Computed values

Bi3SbSe3Te3 (R3m) was studied in vdW-DF-cx, where its calculated band gap equals 0.37 eV.

MgZn5SSe5 (Pm) was studied in HSE, where its calculated band gap equals 2.65 eV.

Within HSE, magnesium zinc oxide (MgZn2O3) (I4/mmm) ((001) plane strained biaxially by +0.75%) is found to have a calculated band gap of 3.34 eV. In experiments on MgZn2O3 (alloy, P63mc), the band gap is 3.99 eV (film, optical transmission).

Within r²SCAN, RbBa2SbO (P4/mmm) is found to have a calculated band gap of 0.49 eV.

silver cadmium tin selenide (Ag2CdSnSe4) (Pm) was studied in HISS, where its calculated band gap equals 0.44 eV.

calcium zirconium titanium oxide (Ca2ZrTiO6) (C2/m) (fixed Sr2ZrTiO6 cell) was studied in r²SCAN, where its calculated band gap equals 3.07 eV.

Nb2Mo2CN2 (Imm2) was studied in HSE03, where its calculated band gap equals 0.00 eV.

Within r2SCAN+D4, FrCs2I3Br6 (C2/m) (fixed FrCs2I3Cl6 cell) is found to have a calculated band gap of 2.04 eV.

Within HSE, Sn3GeC2Pb2 (R3m) is found to have a calculated band gap of 0.00 eV.

the Zr-V-Fe compound Zr2VFe3 (R-3m) (at a pressure of 16 GPa) was studied in MS-PBEl (remark: doubtful), where its calculated band gap equals 0.00 eV.

Within r²SCAN, strontium palladium telluride (SrPdTe) (F-43m) is found to have a calculated band gap of 0.52 eV.

Within RS-DDH, berndtite (SnS2) (P-3m1) ([1-100], [0001] shear strain component = +1.5%) is found to have a calculated band gap of 2.30 eV. In experiments on unstrained SnS2 (P-3m1), the band gap is 2.28 eV (single crystal, 300 K, indirect, XPS and IPES).

Sn2GeS3Se3 (P3m1) was studied in DD-r2SCANH, where its calculated band gap equals 1.03 eV.

hafnium zirconium platinum selenide (HfZrPtSe6) (P3m1) ((0001) plane strained biaxially by +0.5%) was studied in DFT-LDA, where its calculated band gap equals 0.00 eV.

Within r²SCAN, Ti6Li2ZnSn3 (C2/m) is found to have a calculated band gap of 0.00 eV.

lutetium fluoride (LuF3) (Pm-3m) (R-3c before relaxation) was studied in HSEsol+SOC, where its calculated band gap equals 8.73 eV.

Within HSE, LaVO4 (Pban) is found to have a calculated band gap of 3.98 eV. Measurements on LaVO4 (monoclinic monazite, P21/c) find a band gap of 3.5 eV (powder).

lead cadmium telluride (Pb3CdTe4) (Pmmm) ((001) plane strained biaxially by +2%) was studied in HISS+SOC, where its calculated band gap equals 0.00 eV.

the Zr-Au-Ag compound ZrAuAg2 (I-4m2) was studied in DFT-LDA, where its calculated band gap equals 0.00 eV.

molybdenum nitride (MoN) (P6_3/mmc) was studied in rMS-RPBEl, where its calculated band gap equals 0.00 eV. As measured, MoN (P63mc) has a band gap of 0 eV (a metal, no gap).

Within DD-PBE0, NaAgC2N2 (R-3m) is found to have a calculated band gap of 4.99 eV.

Within HSE03+SOC, Au4Te2SeS (Cm) (remark: doubtful: it relaxed to a cell whose proportions differ from the given one's by over 8%) is found to have a calculated band gap of 0.00 eV.

SrMgCu2Si2 (P-3m1) (on the lattice of SrMgPt2Si2) was studied in HSE, where its calculated band gap equals 0.00 eV.

Within WC, strontium oxide (SrO) (P4_2/mnm) is found to have a calculated band gap of 2.33 eV. In the lab, SrO (Fm-3m) shows a band gap of 5.8 eV.